ZrPtS4 in C2/m, #12, -0.8% [001] uniaxial strain by PBE0@PBE → calculated band gap 1.7 eV
ScLaLuAlO6 in R3, #146 by r2SCAN meta-GGA → calculated band gap 5.3 eV
MgCd2ZnS4 in P3m1, #156, -1% [1-100] uniaxial strain by mBJ → calculated band gap 2.9 eV
Cs2ScAgCl6 in P4/mmm, #123, ordered, space group P4/mmm, 33% unlike pairs by HSE06 hybrid DFT (remark: doubtful: the step to a band edge, which was taken from another method's bands, may not hold here) → calculated band gap 0.0 eV
Pb2HfTiO6 in I4mm, #107 by GLLB-SC → calculated band gap 4.0 eV
Os4AlGaO8 in F-43m, #216 by LDA+U → calculated band gap 0.0 eV
aluminum arsenide (AlAs), +1% isotropic strain within the (111) plane by GW (G₀W₀@PBE) → calculated band gap 2.0 eV; vs lab value: unstrained AlAs (F-43m): band gap = 2.16 eV (298 K)
GeSnS2 in P4mm, #99 by rSCAN → calculated band gap 0.4 eV
BeY2P2S in P-6m2, #187 by DFT-LDA → calculated band gap 0.9 eV
InGaAlP3 in P3m1, #156, under biaxial strain of +2% in the (0001) plane, other dimensions fixed by HSE06@PBE → calculated band gap 1.7 eV
galena (lead(II) sulfide) in Fm-3m, #225, +1.5% [001] uniaxial strain, lateral dimensions fixed by GW (G₀W₀@PBE) → calculated band gap 0.7 eV; vs lab value: unstrained PbS (Fm-3m): band gap = 0.41 eV (direct)
antimony(V) oxide (Sb2O5) in P2_1/c, #14 by DFT-LDA → calculated band gap 0.5 eV; vs lab value: Sb2O5 (phase not stated): band gap = 3.0 eV (anodic passive film on the metal)
indium(I) bromide (InBr) in Pm-3m, #221 by DFT (PBEsol) → calculated band gap 0.8 eV; vs lab value: InBr (Cmcm): band gap = 2.13 eV (single crystal, 2 K, wavelength-modulated absorption)
ScInN2 in C2/m, #12, under +1.5% shear between [001] and [010] by DFT (PBE) → calculated band gap 1.5 eV
Li9P2N in R-3m, #166, -1.5% isotropic strain within the (10-10) plane by HSE06@PBE → calculated band gap 1.7 eV
Hf3TiN4 in I4/mmm, #139, -1.2% isotropic strain within the (001) plane by DFT (PBE) → calculated band gap 0.0 eV